Calculated properties

Formula	Space group	Case	Functional	Remark	Result	experiment
CsBaAs	No. 62	-	r2SCAN+rVV10	-	V/N 40.3 Å³ per atom	-
Tl3BiF6	No. 146	-	r2SCAN+rVV10	-	enthalpy of formation -2.17 eV atom⁻¹	-
KGeCl2F	P21/m	-	DFT-HSE06	-	computed E_g 5.15 eV	-
HoAg2Al	No. 225	-	PBEsol, quasi-harmonic to first order	-	mean linear thermal expansivity at 300 K calculated with the PBEsol functional 17.5 ppm/K; linear thermal expansivity α averaged from 300 K to 1000 K using the PBEsol functional 18.0 ppm/K; thermodynamic Gruneisen parameter γ_th from PBEsol at T = 300 K 2.37; (∂P/∂T)_V at 300 K from PBEsol 5.08 MPa/K	-
ThTe2I2	C2/m	-	DFT-HSE06	-	computed E_g 1.18 eV	-
Bi2PoTe2	R-3m	-	r2SCAN+rVV10	-	net magnetization 0.00 μB per atom	-
Th2AsON	P3m1	-	a calculation of effective masses (r2SCAN on HSE06's structure, without spin-orbit coupling)	-	smallest principal effective mass of holes 0.82 mₑ; largest principal effective mass of holes 1.79 mₑ; splitting between the top two valence bands at the VBM 0.00 eV; closest approach in energy of the next band to the lowest conduction band in the vicinity of the CBM 1.55 eV; smallest energy separation to the next band among states near the valence band maximum 0.00 eV; larger of the average electron and hole effective masses in r2SCAN 1.00 mₑ	-
Li2PdCu2	No. 166	-	DFT-r2SCAN	-	bulk resistivity at room temperature 4.9 micro-ohm cm	-
CsRh2P2	I4/mmm	-	DFT-r2SCAN	-	V/N 22.3 Å³ per atom	-
Pb2WO5	No. 12	-	DFT-r2SCAN	or more	largest principal effective mass of holes 50 mₑ	-
Ba2PbI6	No. 71	-	DFT-r2SCAN	-	high-frequency relative permittivity 4.46	-
Rb2Th2P3F	No. 166	-	DFT-r2SCAN	-	V/N 28.1 Å³ per atom	-
TiTa2W	No. 216	-	r2SCAN+rVV10	-	enthalpy of formation 0.05 eV atom⁻¹	-
Ag3In(CN)6	No. 162	-	DFT-r2SCAN	without LO-TO splitting	highest Γ-point phonon frequency 2256 cm^-1	-
CuAuTe	No. 216	element: Te	a learned potential, harmonic, on a structure that the potential relaxed and DFT didn't	-	minimum optical mode frequency at Γ from a machine-learning force field (MLFF, imaginary modes negative) 68 cm^-1; MLIP highest zone-center phonon frequency without the non-analytical correction 115 cm^-1; lowest cell-doubling zone-boundary phonon frequency (MLIP, imaginary modes shown as negative) -31 cm^-1; frequency of the most unstable phonon mode with a machine-learned interatomic potential (negative, or 0 if all modes are stable) -31 cm^-1; highest phonon frequency from a machine-learned interatomic potential 161 cm^-1	-
full-Heusler Ba2AuSb	-	-	DFT-HSE06	-	net magnetization 0.00 μB per atom	-
Li2PdGa	No. 216	-	DFT-PBEsol	-	smallest principal value of the phonon-limited resistivity tensor at 300 K 8.44 micro-ohm cm; maximum-to-minimum directional resistivity ratio 1.00; phonon contribution to the electrical resistivity at 77 K (Ziman formula) 1.39 micro-ohm cm; temperature coefficient of the phonon-limited resistivity at 300 K 0.37 % per K; electron momentum relaxation time at 300 K (Drude model) 10.4 fs; unscreened plasma energy ħω_p calculated with the PBEsol functional 7.47 eV	-
Tl2PdCl6	No. 225	temperature: 600, doping: 21	a constant relaxation time in r2SCAN with spin-orbit coupling	-	Seebeck coefficient at 600 K and an electron concentration of 10²¹ cm⁻³ in the constant relaxation time approximation -77 μV K⁻¹; S (p-type, 10²¹ cm⁻³, 600 K, constant τ) 237 μV K⁻¹	-
LiIrB	No. 70	-	DFT-r2SCAN	-	CIELAB a* − b* 1	-
KAg3S2	No. 164	element: K	DFT-r2SCAN	-	lowest phonon frequency ω_min across Γ (acoustic modes excluded) and the cell-doubling q-points from r2SCAN 24 cm^-1	-
La4Ac2O6Te3	No. 139	-	DFT-PBEsol	-	ρ_calc 7.38 g cm⁻³	-
YB2C2	No. 127	-	r2SCAN+rVV10	-	spin polarization of the current (negative for minority spin) 0.0 %; rms Fermi velocity 7.76 10⁵ m/s; min. plasma freq. over all directions 5.23 eV; ρλ product 14.9 10⁻¹⁶ Ω m²; product of bulk resistivity and mean free path along the most favourable axis 13.9 10⁻¹⁶ Ω m²; ρ × λ (worst-case axis) 15.4 10⁻¹⁶ Ω m²	-
Cs2PtP2	Pmma	-	DFT-HSE06	-	computed smallest direct gap 1.84 eV	-
kesterite Cu2ZnGeS4	I-4	-	DFT-r2SCAN	-	V/N 18.5 Å³ per atom	-
KCuTe2	No. 127	-	r2SCAN+rVV10	-	static relative permittivity 14.6	-
NaHgSe	No. 12	-	DFT-r2SCAN	-	static relative permittivity 10.0	-
YGe2	No. 141	-	DFT-r2SCAN	-	ρ_calc 5.99 g cm⁻³; formation energy with respect to competing phases 121 meV atom⁻¹; E_coh 4.53 eV atom⁻¹; N(E_F) 0.34 per eV per atom	-
Li3BO3	P63/m	-	r2SCAN+rVV10	-	V/N 10.4 Å³ per atom	Li3BO3 (P21/c): volume 8.74 Å³/atom (diffraction)
Pb2OF2	Ibam	-	DFT-HSE06	-	computed E_g 3.82 eV	-
lithium hydride	No. 194	-	DFT-r2SCAN	-	V/N 8.2 Å³ per atom	LiH (Fm-3m): volume 8.45 Å³/atom (diffraction)
BaPtBi	No. 187	-	DFT-PBEsol	-	net magnetization 0.00 μB per atom	-
Bi4Po3	R-3m	-	vdW-DF-cx	-	V/N 35.3 Å³ per atom	-